{"formula": "Mg2LaNi", "sg": "#63", "case": "(001) facet, 16.5 Å film", "xc": "DFT (PBEsol)", "work function [eV]": 3.30}
{"formula": "Ti3CN2", "sg": "P-3m1", "case": "(10-10) surface, 7.9 Å film", "xc": "DFT (PBE)", "work function [eV]": 3.90}
{"formula": "CrSiTe3", "case": "neutral silicon-on-chromium antisite in a sheet, 30-atom cell", "xc": "DFT (LDA)", "work function [eV]": 4.77}
{"formula": "TiRuSi", "sg": "#62", "case": "(001) facet, 10.9 Å film", "xc": "DFT (PBE)", "work function [eV]": 3.63}
{"formula": "MoSTe", "sg": "R3m", "case": "sheet, 4 layers", "xc": "DFT (LDA)", "remark": "doubtful", "work function [eV]": 6.03}
{"formula": "RuCuAl4", "sg": "#166", "case": "(11-20) facet, 6.1 Å film", "xc": "DFT (PBE)", "work function [eV]": 4.12}
{"formula": "TiN", "sg": "#194", "case": "(10-10) facet, 10.1 Å film", "xc": "DFT (r2SCAN)", "work function [eV]": 3.42, "experiment": "TiN (Fm-3m): work function = 3.74 eV"}
{"formula": "fcc Rh", "case": "(111) facet, 10.9 Å film", "xc": "DFT (PBEsol)", "work function [eV]": 5.29, "experiment": "work function = 5.6 eV ((111) face)"}
{"formula": "TiCuAl3", "sg": "P3m1", "case": "(11-20) surface, 8.3 Å film", "xc": "DFT (PBEsol)", "work function [eV]": 4.16}
{"formula": "NbWS2Se2", "case": "two-dimensional structure", "xc": "DFT (PBEsol)", "work function [eV]": 5.83}
{"formula": "YLuAsBi", "sg": "#160", "case": "(11-20) facet, 8.4 Å film", "xc": "DFT (PBEsol)", "work function [eV]": 3.98}
{"formula": "CrB-type BaPb", "sg": "#63", "case": "(001) facet, 12.0 Å film", "xc": "DFT (PBEsol)", "work function [eV]": 2.97}
{"formula": "SbGaSe2Te", "sg": "#160", "case": "two-dimensional structure, 2 layers", "xc": "PBE+D3(BJ)", "remark": "doubtful", "work function [eV]": 4.15}
{"formula": "Bi2Sb2S3Te3", "case": "Cl substituting for S (next to 3 Sb) in a sheet, 1 in 6", "xc": "hybrid DFT (HSE06)", "work function [eV]": 4.48}
{"formula": "NbVN2", "sg": "#156", "case": "(11-20) facet, 4.6 Å film", "xc": "WC", "work function [eV]": 3.45}
{"formula": "Li2GaPTe", "case": "(110) film, about 10 Å thick (on the ordered crystal's own axes), with Na for the outermost Li", "xc": "revPBE", "work function [eV]": 2.43}
{"formula": "hcp Zn", "sg": "P63/mmc", "case": "(0001) surface, 4.9 Å film", "xc": "MS2", "work function [eV]": 4.46, "experiment": "work function = 4.26 eV ((0001) face, photoelectric)"}
{"formula": "orthorhombic NiGe", "sg": "Pnma", "case": "(100) surface, 8.0 Å film", "xc": "DFT (PBEsol)", "work function [eV]": 4.71}
{"formula": "Al2Cu", "sg": "#71", "case": "(001) facet, 8.3 Å film", "xc": "DFT (PBE)", "work function [eV]": 4.13}
{"formula": "Ti", "case": "slab model of the (0001) surface, about 14 Å thick, with Ag for the outermost Ti", "xc": "DFT (r2SCAN)", "work function [eV]": 3.66}
{"formula": "ZrTi2N2O", "sg": "#107", "case": "(110) facet, 4.4 Å film", "xc": "DFT (PBEsol)", "work function [eV]": 2.58}
{"formula": "CaPd2Si2", "sg": "#139", "case": "(100) facet, 4.2 Å film", "xc": "DFT (LDA)", "work function [eV]": 3.99}
{"formula": "Cr3Si", "sg": "#225", "case": "(110) facet, 4.0 Å film", "xc": "DFT (r2SCAN)", "remark": "doubtful", "work function [eV]": 4.71, "experiment": "Cr3Si (phase not stated): work function = 3.23 eV (1400 K, thermionic emission)"}
{"formula": "TaNbC2", "sg": "#187", "case": "(11-20) facet, 5.6 Å film", "xc": "DFT (PBE)", "work function [eV]": 4.03}